1. Cd2Ga3InO8 (R-3m): HSE06@PBE theoretical smallest valence-to-conduction band gap at the same k-point 2.959 eV
2. SnSi3 (R-3m): DFT (LDA) single-crystal elastic constant C44 42.52 GPa, Poisson's ratio νH in the Hill approximation 0.251, Vickers hardness (empirical model) 7.083 GPa, polycrystalline longitudinal sound velocity 6.169 km s⁻¹, isotropic aggregate VS 3.555 km s⁻¹, Debye temperature (elastic) 415.0 K
3. tetragonal PbTiO3 (P4mm), -0.8% uniaxial strain along [001]: PET-OMat-S (machine-learned potential) (remark: without LO-TO splitting) top zone-centre optical mode 751 cm⁻¹; vs experiment: unstrained PbTiO3 (tetragonal perovskite, P4mm): highest zone-centre phonon = 626.8 cm⁻¹ (ceramic, 300 K, unpolarised Raman)
4. CaO6Ru2Sr (I-42m): DFT-PBEsol formation energy per atom -1.86 eV atom⁻¹
5. alpha′-Ag3In: revPBE ⟨vF⟩ 11.69 10⁵ m/s
6. In3Pd8Sn (P-6m2), at a pressure of 8 GPa: DFT-PBE volume per atom 16.3 Å³ per atom
7. CuFLuP (R3m): DFT-PBE volume per atom 15.7 Å³ per atom
8. Li2VGaO4 (P2/m), on the lattice of Li2VAlO4: DFT-PBE mean nearest-neighbour distance 2.019 Å, average of the 6 shortest interatomic distances from the Ga site 2.004 Å